Simulation summary

When hcp indium metal is calculated with vdW-DF3-opt2, the mean atomic volume is 27.2 Å³ per atom. Measurements on In (I4/mmm) find a volume of 26.02 Å³/atom (diffraction). When tetragonal Ca4Zr3O10 (#139) is calculated with rigid-ion Morse (force field), the mean atomic volume is 14.2 Å³ per atom. We ran WC on cubic HfAu2In (#225) and found that its mean atomic volume is 18.9 Å³ per atom. In experiments on it, the volume is 17.28 Å³/atom (diffraction). When K3NaN4Cl2 (Cm) is calculated with HSEsol, the mean atomic volume is 21.3 Å³ per atom. We ran HSE06 on monoclinic Mg2Sc2MoWO8 (#12) (under uniaxial strain of -0.75% in the [010] direction) (remark: not the ground state) and found that its mean atomic volume is 11.6 Å³ per atom. When trigonal BaPbBO3Br (#143) (+2.4% (0001) biaxial strain) is calculated with r²SCAN-L, the mean atomic volume is 23.4 Å³ per atom. When tetragonal NbRh2Pt (#123) is calculated with TM, the mean atomic volume is 14.7 Å³ per atom. When face-centered cubic platinum (+1% (110) biaxial strain) is calculated with SOGGA, the mean atomic volume is 15.0 Å³ per atom. In the lab, unstrained Pt (Fm-3m) shows a volume of 15.09 Å³/atom (diffraction). We ran LDA on hexagonal In3PAs2 (#186) and found that its mean atomic volume is 26.6 Å³ per atom. When monoclinic Hf3SnS8 (#3) is calculated with HSE06, the mean atomic volume is 21.8 Å³ per atom. We ran r2SCAN on monoclinic Na2CoSnO4 (#10) and found that its mean atomic volume is 11.4 Å³ per atom. We ran HISS on hexagonal YZnGa (#186) (P = 4 GPa) and found that its mean atomic volume is 19.2 Å³ per atom. When rhombohedral ScZnAlO4 (#160) (under uniaxial strain of -1.2% in the [0001] direction) is calculated with rigid-ion Morse (force field), the mean atomic volume is 10.6 Å³ per atom. We ran PBEsol on rhombohedral MgPb4S5 (#166) and found that its mean atomic volume is 24.0 Å³ per atom. When trigonal HfNi2P2 (#164) is calculated with r²SCAN+rVV10, the mean atomic volume is 14.0 Å³ per atom. When hexagonal SrPdZn (#187) is calculated with MS2 (remark: doubtful: the cell isn't fully relaxed), the mean atomic volume is 23.8 Å³ per atom.